Computed values

| compound | symmetry | method | remark | result | expt. |
|---|---|---|---|---|---|
| barium zinc fluoride | Cmc2_1 | HSE06+D3 | of the electrons alone, at long wavelengths | refractive index 1.52; birefringence 0.0311 | refractive index = 1.5214 (at 589 nm, greatest principal value) |
| NiSO4·H2O | C2/c | HSE06+D3 | D3 may have made this false | volume 9.4 Å³/atom | volume = 9.50 Å³/atom (diffraction) |
| rock-salt sodium chloride | Fm-3m | revTPSS | - | lattice constant a 5.658 Å | a = 5.64 Å (cubic) |
| Ti3GeC2 MAX phase | - | r2SCAN meta-GGA | - | lattice constant a 3.090 Å; lattice constant c 17.803 Å | a = 3.07, c = 17.76 Å |
| CdCl2-type cobalt chloride | - | PBE+U | - | magnetic moment 1.00 μB/atom | - |
| AlN | F-43m | HSE06+D3 | without LO-TO splitting | highest zone-center phonon 687 cm-1 | AlN (F-43m): highest zone-centre phonon = 646 cm⁻¹ (film, infrared spectroscopic ellipsometry) |
| orthoferrite SmFeO3 | Pnma | PBE0 | - | lattice constant a 5.617 Å; lattice constant b 7.693 Å; lattice constant c 5.373 Å | a = 5.592, b = 7.708, c = 5.399 Å (296 K, diffraction, on the paper's own axes) |
| half-Heusler LiCdP | F-43m | DFT (PBEsol) | - | volume 18.3 Å³/atom | - |
| β-Bi2Mo2O9 | - | vdW-DF2 | - | calculated least direct gap 2.80 eV | optical gap = 2.7 eV (direct transition assumed, diffuse reflectance Tauc plot) |
| cubic gallium arsenide | - | PBE0 | - | calculated band gap 1.88 eV | band gap = 1.4 eV (300 K) |
| potassium thioantimonate | Cmc2_1 | RPBE | the highest polar mode's | TO phonon at Γ 353 cm⁻¹ | - |
| titanium tin carbide MAX phase | - | rev-vdW-DF2 | - | formation energy -0.79 eV/atom | - |
| CrSi | P213 | DFT (PBEsol) | - | formation energy -0.37 eV/atom | formation enthalpy = -53.6 kJ/mol |
| holmium phosphate | I4_1/amd | BEEF-vdW, Reuss's bound, as under hydrostatic pressure | - | bulk modulus 130 GPa | bulk modulus = 152 GPa (zircon, single crystal, 300 K, high-pressure single-crystal XRD) |
| CsCu2I3 | Cmcm | r2SCAN meta-GGA | - | volume 35.7 Å³/atom | volume = 34.94 Å³/atom (diffraction) |
| CsCl-type CsBr | Pm-3m | vdW-DF-cx | - | formation energy -1.87 eV/atom | formation enthalpy = -405.8 kJ/mol, or -2.103 eV/atom (298.15 K, evaluated thermochemical data) |